Q: What does PBE+D3(BJ) give for CuSnO2 (P4mm)?
A: The length of lattice vector a is 3.845 angstrom, the c-axis lattice parameter is 4.148 angstrom, the mass per unit volume is 5.802 g/cm³, the average nearest-neighbor distance is 2.031 angstrom and the mean layer spacing is 4.149 angstrom.

Task: estimate the PBE result for LiAg (P3m1).
Answer: length of lattice vector a 2.932 angstrom and c-axis lattice parameter 9.443 angstrom

Q: What does PBE give for Sc5Al2N7 (R-3m)?
A: The length of lattice vector a is 3.114 angstrom and the c-axis lattice parameter is 53.34 angstrom.

Task: estimate the LDA result for SnSi4Ge5 (Cm).
Answer: length of lattice vector a 13.15 angstrom, lattice parameter b 3.966 angstrom and c-axis lattice parameter 9.721 angstrom

Q: What does rev-vdW-DF2 give for Cd_Sb in Ge2SbAuTe5 (P3m1) (1-in-4 replacement)?
A: The length of lattice vector a is 4.233 angstrom, the c-axis lattice parameter is 15.91 angstrom, the average bond length at the dopant site (6 nearest neighbors) is 3.065 angstrom and the change in average atomic volume is -0.621 %.

Task: estimate the PBEsol result for Al2CS (R3m).
Answer: length of lattice vector a 3.433 angstrom and c-axis lattice parameter 18.04 angstrom

Task: estimate the PBE result for NaZnP (P4/nmm) (biaxially strained by +3% in the (001) plane).
Answer: length of lattice vector a 4.190 angstrom and c-axis lattice parameter 6.792 angstrom
Experiment gives unstrained NaZnP (P4/nmm) a = 4.066 Å.

Task: estimate the r2SCAN result for Nb3Ag (P2/m).
Answer: length of lattice vector a 2.695 angstrom, lattice parameter b 4.748 angstrom and c-axis lattice parameter 5.630 angstrom

Q: What does PBEsol give for tetragonal WSi2 (I4/mmm) (biaxially strained by -3.6% in the (001) plane)?
A: The length of lattice vector a is 3.089 angstrom and the c-axis lattice parameter is 7.956 angstrom.
Experimentally, unstrained WSi2 (tetragonal, I4/mmm) has a = 3.212, c = 7.88 Å.

Task: estimate the PBEsol result for kotoite (Mg3B2O6).
Answer: length of lattice vector a 4.503 angstrom, lattice parameter b 5.378 angstrom and c-axis lattice parameter 8.426 angstrom
Experiment gives Mg3B2O6 (Pnnm) a = 4.497, b = 5.398, c = 8.416 Å (diffraction, on the paper's own axes).

Q: What does PBEsol give for In2NP (P3m1)?
A: The length of lattice vector a is 3.820 angstrom, the c-axis lattice parameter is 6.382 angstrom, the mass per unit volume is 5.654 g/cm³, the average nearest-neighbor distance is 2.268 angstrom and the shortest interatomic distance d_min is 2.166 angstrom.

Q: What does PBEsol give for Ga4SnO8 (C2/m)?
A: The length of lattice vector a is 12.16 angstrom, the lattice parameter b is 3.104 angstrom, the c-axis lattice parameter is 9.607 angstrom and the conventional unit cell angle β is 123.3 degrees.